DFT results

We ran r²SCAN on Mg2Pt2Ga3 [C2/m] and found that its density is 9.036 g/cm³, its mean distance to the nearest neighbour is 2.587 Å, its lattice constant a is 9.357 Å, its lattice constant b is 4.063 Å, its lattice constant c is 6.708 Å and its β of the conventional cell is 111.0 °. As measured, Mg2Ge (CaF2 type, Fm-3m) has a band gap of 0.57 eV (indirect, optical). We ran LDA on Mg2Ge [P4/nmm] and found that its calculated band gap is 0.00 eV. When Bi6S2Te7 [C2/m] is calculated with MACE-MPA-0+D3(BJ) (machine-learned potential), the volume is 32.2 Å³/atom. We ran GGA-PBEsol on MgMn5Te6 [P3m1] and found that its largest spin moment on one atom is 4.210 μB. When AsAuO6Sr2 [C2/m] ((010)-plane biaxial strain: -1.5%) is calculated with mBJ, the mean electron mass is 2.63 m_e. When InGaAs2 [R-3m] (+1.5% biaxial strain in the (11-20) plane, other dimensions held) is calculated with r2SCAN-L, the density of states within about 0.2 eV of the Fermi level is 0.584 states/eV per atom and the mean Fermi velocity is 7.032 10⁵ m/s. We ran HSE on InTa2 [I4/mmm] and found that its calculated band gap is 0.00 eV. When CoFeNiPt [Pmmm] ((001) biaxial strain, ε_∥ = +1%, ε_⊥ = 0) is calculated with r²SCAN (remark: doubtful), the mean Fermi velocity is 4.614 10⁵ m/s. When MoCu2B4 [Immm] (+1.5% uniaxial strain along [010]) is calculated with GGA-PBEsol, the density of states within about 0.2 eV of the Fermi level is 0.558 states/eV per atom, the energy relative to the unstrained cell is 1.370 meV/atom and the uniaxial stress, positive in tension is 3.648 GPa. When FeRe3 [P63/mmc] is calculated with PBEsol+SOC (remark: doubtful), the largest spin moment on one atom is 0.600 μB. We ran HSE on Ba2Br6KTl [R3] and found that its energy of formation is -2.05 eV/atom. Measurements on B2Ir2Sr (Fddd) find a volume of 15.19 Å³/atom (diffraction). We ran r²SCAN on B2Ir2Sr [Fddd] and found that its volume is 15.4 Å³/atom. We ran r2SCAN+D3(BJ) on AsCl2FO [P21/c] and found that its volume is 22.3 Å³/atom. When CrHfN2W2 [P4mm] (with the lattice vectors of TiW2CrN2) is calculated with OFR2, the density of states within about 0.2 eV of the Fermi level is 0.316 states/eV per atom. When La2Nb2O9Sr [I4/mmm] is calculated with MACE-MPA-0 (machine-learned potential), the volume is 14.5 Å³/atom. When CaHfO3 [R-3] is calculated with r²SCAN, the calculated band gap is 5.71 eV. When unstrained CdP2Si (chalcopyrite, I-42d) is measured, the hole mass is 0.7 m_e. We ran r²SCAN on chalcopyrite CdP2Si ((001)-plane biaxial strain: -0.75%) and found that its hole mass (harmonic mean over directions) is 0.301 m_e, its energy relative to the unstrained cell is 0.799 meV/atom and its mean in-plane stress, positive in tension is -0.811 GPa. When TiV2Mo [Immm] is calculated with HSE, the volume is 14.5 Å³/atom. When F7GaRbSc [Amm2] (uniaxial strain ε = +1.2% along [001]) is calculated with HSE06+BSE, the binding energy of the lowest direct exciton is 1.493 eV, the energy of the lowest bright exciton is 6.047 eV and the refractive index at 589 nm with excitons is 1.594. We ran r²SCAN on IrLu3O6 [R-3] (with the lattice vectors of Sc3IrO6) and found that its calculated smallest direct gap is 2.777 eV. When HfBi [P213] is calculated with HSE12, the volume is 23.6 Å³/atom. We ran HISS on Co3FePt3 [Cm] and found that its calculated band gap is 0.00 eV. When stannite-type CuMn2InSe4 [I-42m] (+0.5% uniaxial strain along [110]) is calculated with GGA-PBEsol, the volume is 23.5 Å³/atom. When Be6CdHgTe8 [F-43m] is calculated with r2SCAN-L (remark: doubtful: it includes the strain energy of another functional's geometry), the energy of formation is -0.35 eV/atom.